| Compound | Symmetry | Theory | Volume [Å^3/atom] | measured |
|---|---|---|---|---|
| NaAl(CO3)2 | #148 | r2SCAN+rVV10 | 10 | - |
| Cs2PdBi2 | #63 | PBE | 43 | - |
| TaCo7P2 | #139 | r2SCAN | 11 | - |
| Na4Co5S10 | #12 | r2SCAN | 17 | - |
| CsMn2AsS | #63 | PBE | 25 | - |
| PbSe2 | I4/mcm | r2SCAN+rVV10 | 27 | - |
| Na3LiIrO4 | #2 | r2SCAN | 13 | - |
| Li5NI2 | #71 | r2SCAN+rVV10 | 20 | - |
| KInTe2 | I-4m2 | HSEsol | 35 | KInTe2 (I4/mcm): volume = 33.78 Å³/atom (296 K, diffraction) |
| gamma-CuBr | - | r2SCAN | 23 | volume = 23.03 Å³/atom (diffraction) |
| Co2Ge3S8 | I-4 | r2SCAN | 21 | - |
| Zn3MnO4 | #31 | r2SCAN+U | 12 | - |
| Ti2Co3Si | #166 | r2SCAN | 12 | - |
| Sr2MnFeSn2 | #129 | r2SCAN | 27 | - |
| Si7C | #121 | PBE | 17 | - |
| Ca2Co3Fe2O10 | #5 | r2SCAN | 11 | - |
| cubic Rb2TeI6 | - | r2SCAN | 45 | - |
| ReMn6Ir6 | #107 | r2SCAN | 14 | - |
| LaPtAu | #51 | r2SCAN+rVV10 | 23 | - |
| PdSn | Fm-3m | r2SCAN | 21 | PdSn (Pnma): volume = 18.74 Å³/atom (diffraction) |
| Li6Si2O7 | #113 | r2SCAN | 10 | volume = 9.68 Å³/atom (diffraction) |
| Ta3PdH3 | #123 | PBE | 11 | - |
| Li2MnTeO6 | #146 | PBE | 10 | - |
| delafossite AgInO2 | R-3m | r2SCAN | 15 | volume = 14.63 Å³/atom (diffraction) |
| NaCu2Ni2Te3 | #187 | r2SCAN | 21 | - |
| GdRh5H4 | #66 | r2SCAN | 11 | - |
| Sr(N3)2 | #70 | r2SCAN | 15 | - |
| CoNiP | #129 | r2SCAN | 11 | - |
| PdRhO4 | #65 | PBEsol | 10 | - |
| Hf3TiO4 | #187 | r2SCAN | 11 | - |
| BaMn3NiP3 | #129 | r2SCAN | 18 | - |
| Li6Mg7Ge2As4 | #156 | r2SCAN | 19 | - |